First-principles data

MgV2O6 (C2/m, No. 12), uniaxial strain ∥ [100]: -1.2%
functional: GGA-PBEsol
remark: doubtful: a label or description may not fit the structure that was computed
low-frequency dielectric constant: 11.9

Na2PdF6 (P-3m1), at 5 GPa
functional: GGA-PBEsol
low-frequency dielectric constant: 10.6

GaO (Imm2, No. 44), uniaxial strain ∥ [010]: -1%
functional: r²SCAN
low-frequency dielectric constant: 7.6

sphalerite (ZnS), uniaxial strain ∥ [001]: +1%
functional: GGA-PBEsol
low-frequency dielectric constant: 9.0
expt.: unstrained ZnS (F-43m): static permittivity = 8.9 (300 K, oscillator fit to infrared reflectivity)

Ra2LuBiO6 (Fm-3m)
functional: GGA-PBEsol
low-frequency dielectric constant: 26.9

SnZrSe4 (I-4, No. 82)
functional: GGA-PBEsol
remark: doubtful
low-frequency dielectric constant: 13.4

Sr2BiSbO6 (R-3, No. 148)
functional: GGA-PBEsol
low-frequency dielectric constant: 30.0

Li2TlAsI6 (R-3, No. 148)
functional: GGA-PBEsol
low-frequency dielectric constant: 17.4

NaCaIrH6 (F-43m)
functional: N12
low-frequency dielectric constant: 8.7

Rb2Cu2HfS4 (C222, No. 21)
functional: GGA-PBEsol
low-frequency dielectric constant: 8.6

AgAlO2 (P63/mmc, No. 194), uniaxial strain ∥ [0001]: +3%
functional: GGA-PBEsol
low-frequency dielectric constant: 11.0

Zn3SSeTe (Cm), +2.25% shear strain between [001] and [010]
functional: r²SCAN
low-frequency dielectric constant: 9.8

ordered YAgTe1.5Se0.5 (Cm, No. 8)
functional: GGA-PBEsol
remark: doubtful
low-frequency dielectric constant: 19.6

ordered Mg0.125Zn0.875S (P3m1, No. 156)
functional: GGA-PBEsol
low-frequency dielectric constant: 8.6

Bi2O2S (Pnnm, No. 58), at p = 4 GPa
functional: GGA-PBEsol
remark: doubtful
low-frequency dielectric constant: 99.3

LaLiOSe (P4/nmm, No. 129)
functional: r²SCAN
low-frequency dielectric constant: 16.8